Computed values

According to GGA-PBEsol, CsRbH<sub>4</sub>P<sub>2</sub>O<sub>8</sub> [Pm] (remark: doubtful: it includes the strain energy of another functional's geometry) has a formation energy from the elements of -1.92 eV/atom. According to GGA-PBE, a neutral vacant gallium site (site 2 of 6) in Ga<sub>6</sub>PAs<sub>3</sub>Sb<sub>2</sub> [P3m1] (cell size N<sub>atoms</sub> = 36) has an average outward breathing displacement of the defect's nearest neighbours of -0.406 Å and a largest host-atom relaxation distance of 0.456 Å. According to EAM (force field), the (100) surface plane of Ti<sub>2</sub>Mo<sub>3</sub> [C2/m] (6.3 Å thick) has a surface energy σ of 1.69 J/m2. According to r²SCAN, pyrite-type ruthenium ditelluride has a mean atomic volume of 22.3 A^3/atom. Experimentally, it has a volume of 21.75 Å³/atom (diffraction). According to PBE+D3(BJ), a neutral sulfur-on-indium antisite defect (site 1 of 2) in InS (indium monosulfide) [P-6m2] (cell size N<sub>atoms</sub> = 32) has an average outward breathing displacement of the defect's nearest neighbours of -0.016 Å and a largest host-atom relaxation distance of 0.688 Å. According to GGA-PBE, a nanosheet of NiIBr has a magnetization M of 0.67 Bohr magnetons per atom. According to PBE+D3(BJ), the (100) surface plane of MgSiO<sub>3</sub> (magnesium metasilicate) [C2/m] (5.2 Å thick) has a CBM depth below vacuum of 3.56 eV. At the PET-MAD-S 1.6 (machine-learned potential) level, the (010) surface of BaAg2SnSe4 [I222] (11.6 Å film) shows a surface energy σ of 0.25 J/m2. At the WC level, B20 PtAl [P2<sub>1</sub>3] shows a density of states N(E) averaged over approximately E<sub>F</sub> ± 0.2 eV of 0.217 states/eV per atom. According to LDA, the (110) surface plane of Mg<sub>3</sub>ZnS<sub>4</sub> [P4/mmm] (12.7 Å thick) has an ionization potential of 5.39 eV. At the r²SCAN level, a neutral platinum-on-nickel antisite defect in Cu3Au-type Pt<sub>3</sub>Ni (Pt-rich limit, 32-atom supercell) (remark: doubtful: it includes the strain energy of another functional's geometry) shows an E<sub>f</sub> of 0.04 eV. At the GGA-PBEsol level, a neutral vacant silicon site in SnSiO<sub>4</sub> [P-42<sub>1</sub>m] (24-atom host supercell, chemical potentials taken from the elemental phases) shows an E<sub>f</sub> of 13.90 eV. At the EAM (force field) level, Ta<sub>2</sub>WMo<sub>2</sub> [C2/m] (remark: without LO-TO splitting) shows a highest-frequency Γ mode without LO–TO splitting of 241 cm⁻¹. According to GGA-PBE, the (001) surface of ZnBi2O6 [P42/mnm] (5.0 Å film) has a CBM depth below vacuum of 6.24 eV. At the r²SCAN level, a neutral vanadium-on-tantalum antisite defect in TaNbVN<sub>3</sub> [Amm2] (cell size N<sub>atoms</sub> = 30) shows a density of states N(E) averaged over approximately E<sub>F</sub> ± 0.4 eV of 0.136 states/eV per atom. At the GGA-PBE level, the (100) surface plane of AuCuSn<sub>8</sub> [C222] (13.3 Å thick) shows a surface energy σ of 0.51 J/m2. According to GGA-PBEsol, HgZnSnSe<sub>3</sub>S [P1] has a mass per unit volume of 5.957 g/cc, a mean nearest-neighbour (NN) spacing of 2.429 Å, a unit-cell parameter a of 5.739 Å, a b lattice parameter of 5.766 Å, a c-axis lattice parameter of 6.824 Å and a S–neighbour distance averaged over the 3 closest atoms of 2.442 Å. At the GGA-PBEsol level, the (100) surface plane of ZrTiN [Cmmm] (10.4 Å thick) shows a surface energy σ of 2.18 J/m2. At the LDA level, PbHgSe<sub>2</sub> [R3m] shows a stiffness matrix element C13 of 16.50 GPa, a stiffness matrix element C33 of 38.45 GPa, a stiffness matrix element C44 of 5.12 GPa and a polycrystalline Poisson's ratio ν (Hill average) of 0.356. At the r²SCAN level, SiC (silicon carbide) [C2/m] shows a mean atomic volume of 10.8 A^3/atom. When SiC (R3m) is measured, the volume is 10.33 Å³/atom (diffraction). According to GGA-PBE, substitutional titanium on the vanadium site in sulvanite Cu<sub>3</sub>VS<sub>4</sub> (site fraction 1/4) has a substitution energy of -0.35 eV. According to PET-MAD-S 1.6+D3(BJ) (machine-learned potential), TiAsCl [P3m1] (remark: without LO-TO splitting) has a highest-frequency Γ mode without LO–TO splitting of 339 cm⁻¹. At the CHGNet 0.3.0 (machine-learned potential) level, ZnNi<sub>3</sub>TiSiO<sub>8</sub> [R3m] shows a modulus of rigidity (Hill average) of 46.12 GPa, a modulus of elasticity (Hill average) of 124.3 GPa, a maximum phonon frequency at Γ (simulation cell) of 703.2 cm⁻¹, an energy of mixing ΔE<sub>mix</sub> (reference states: Ni<sub>4</sub>TiSiO<sub>8</sub> and Zn<sub>4</sub>TiSiO<sub>8</sub>, both in space group F-43m) of -5.850 meV per atom, a polycrystalline Poisson's ratio ν (Hill average) of 0.347 and a longitudinal sound speed in the polycrystalline material of 6.199 km/s. According to LDA, the (100) surface plane of TiGaSb [Fdd2] (3.9 Å thick) has a density of states N(E) averaged over approximately E<sub>F</sub> ± 0.2 eV of 0.645 states/eV per atom.